Simulation summary

orthorhombic Mn₂PtPd₃Ni₆ in Pmm2, orthorhombic was studied in PBE, where its magnetization M equals 1.0 Bohr magnetons per atom. In5GaP6 in P3m1 was studied in PBEsol, where its heat of formation equals -0.2 eV per atom. trigonal Te in P3₁21, trigonal was studied in PBE, where its elastic stiffness constant C33 equals 63.58 GPa, its elastic stiffness constant C44 equals 29.19 GPa, its νH equals 0.214, its polycrystalline longitudinal sound velocity equals 2.587 km s⁻¹, its polycrystalline transverse sound velocity equals 1.560 km s⁻¹ and its Debye temperature from elastic constants equals 157.0 K. Measurements on it find a C33 of 72 GPa, a C44 of 31.4 GPa (trigonal, single crystal), a Poisson's ratio of 0.33 (hexagonal), a longitudinal speed of sound of 2610 m/s, a transverse speed of sound of 1.41 km/s (polycrystal, 98% dense, ultrasonic pulse-echo) and a Debye temperature of 153.15 K. orthorhombic ordered Sn₀.₅Si₀.₂₅Ge₀.₂₅O₂ in Pmmm, orthorhombic (+0.5% (001) biaxial strain) was studied in AM05, where its volume per atom equals 11 Å³/atom. Within PBE, cubic BaZrO3 in Pm-3m (+1.5% biaxial strain in the (001) plane) is found to have a calculated direct gap Eg,dir of 3.259 eV. In the lab, unstrained BaZrO3 (cubic perovskite, Pm-3m) shows a smallest direct gap of 4.86 eV (UV-visible transmittance). Within PBE, RbO3I in R3m is found to have a ρ of 4.356 g/cm3, an average nearest-neighbor distance ⟨dNN⟩ of 2.092 angstrom, a lattice parameter along the a axis of 6.473 angstrom, a lattice parameter c of 8.207 angstrom and an average I-site bond length (3 nearest neighbors) of 1.837 angstrom. Measurements on RbO3I (R3m) find a density of 4.56 g/cm³ and a = 6.413 Å. Ag4FeSbO6 in C2/c was studied in PBE+U, where its maximum local spin moment equals 4.270 μ_B. Within PBEsol, rhombohedral NiAl₆ in R3̄m, rhombohedral (-2.4% (0001) biaxial strain) is found to have a volume per atom of 15 Å³/atom.